formula  space group  system  functional  remark  result  measured
Ge$_{4}$SSe$_{3}$  Pm  -  LDA  -  calculated largest energy gap near the Fermi level 0.949 eV; calculated highest occupied to lowest unoccupied eigenvalue gap 0.949 eV  GeS0.25Se0.75 (alloy, Pnma): band gap = 1.27 eV (nanostructure, diffuse reflectance)
Ba3SrBi2  Immm  (100) surface, 8.0 Å film  PET-OMAD-S (machine-learned potential)  -  surface energy σ 0.34 J/m²  -
ZrGeTe$_{4}$  Cmc2$_{1}$  neutral V$_{\mathrm{Te}}$ center (site 1 of 4), relative to the pure elements, supercell of 36 atoms  MACE-MPA-0 (machine-learned potential)  -  formation enthalpy 0.74 eV  -
CoAg(11$\bar{2}$0) slab  P$\bar{6}$m2  5.3 Å thin film  PBEsol  -  work function φ 4.39 eV  -
double perovskite LiLa$_{2}$TaO$_{6}$(010) slab  -  11.5 Å thin film  PBEsol  -  ionization energy 5.63 eV  -
tetragonal yttrium(III) phosphate  -  neutral V$_{\mathrm{O}}$ center, simulation box of 36 atoms  LDA  -  calculated largest energy gap near the Fermi level 3.868 eV; calculated highest occupied to lowest unoccupied eigenvalue gap 3.868 eV  undoped YPO4 (I41/amd): optical gap = 8.55 eV (powder, 7 K, exciton peak in VUV luminescence excitation spectrum)
stannite Cu2ZnGeS4  I-42m  neutral Cu interstitial, 32-atom cell, from the pure elements  r2SCAN  -  formation enthalpy 2.26 eV  -
W3Mo2  C2/m  -  rev-vdW-DF2  -  D(E) averaged from about 0.2 eV below to about 0.2 eV above E$_{F}$ 0.534 states/eV per atom  -
Ti$_{3}$W$_{2}$Si$_{3}$  P6$_{3}$/mcm  -  PW91  doubtful: it includes the strain energy of another functional's geometry  E$_{form}$ -0.55 eV atom⁻¹  -
NaSn$_{3}$  Pm$\bar{3}$m  -  PBEsol  -  mean atomic volume 25.6 Å^3/atom  -
HfZrO4  Pmmn  (010) surface, 8.9 Å film  MACE-MPA-0 (machine-learned potential)  -  surface energy σ 1.34 J/m²  -
stannic sulfide  Fd$\bar{3}$m  -  PW91  doubtful: it includes the strain energy of another functional's geometry  E$_{form}$ -0.39 eV atom⁻¹  SnS2 (berndtite, P-3m1): formation enthalpy = -153.6 kJ/mol (298 K)
CoNi$_{3}$Si$_{8}$  Pm$\bar{3}$m  -  PET-OMat-S (machine-learned potential)  -  bulk modulus B 146 GPa  -
La$_{2}$OSe$_{2}$  Pnma  -  HSE06@PBE  -  calculated bandgap 2.69 eV  -
hcp lutecium(0001) slab  -  10.9 Å thin film  WC  -  D(E) averaged from about 0.2 eV below to about 0.2 eV above E$_{F}$ 2.269 states/eV per atom  -
InGa2Sb3  Imm2  -  PBE  doubtful  θ$_{D}$ from elastic constants 220.7 K  -
wurtzite zinc monosulfide(11$\bar{2}$0) slab  P6$_{3}$mc  7.7 Å thin film  r2SCAN  -  surface energy σ 0.49 J/m²  -
Y$_{2}$HfSiO$_{7}$(010) slab  Cm  9.2 Å thin film  PBE  doubtful: it includes the strain energy of another functional's geometry  surface energy σ 1.10 J/m²  -
Ti$_{3}$WAl$_{8}$  Amm2  -  r²SCAN+D3(BJ)  -  D(E) averaged from about 0.4 eV below to about 0.4 eV above E$_{F}$ 0.456 states/eV per atom  -
CdI2-type hafnium(IV) selenide  -  2D form, 3-layer stack  HSE06@PBE  -  calculated lowest direct bandgap 2.346 eV  bulk HfSe2 (1T, P-3m1): smallest direct gap = 2.02 eV (reflectivity)
NaCl-type silver monochloride(001) slab  -  10.9 Å thin film  PBEsol  -  surface energy σ 0.19 J/m²  -
TiO2  C2  Cl substituting for O (site 3 of 5), 1 in 16  LDA+U  -  total magnetic moment per cell 1 μB; maximum local spin moment 0.471 μB  -
FePtNi$_{2}$(110) slab  Pmmm  8.5 Å thin film  PBE  -  total magnetic moment per atom 1.16 μB/atom  -
Ga$_{2}$TeSe  R3m  -  PBE+D3(BJ)  -  mean atomic volume 27.0 Å^3/atom  -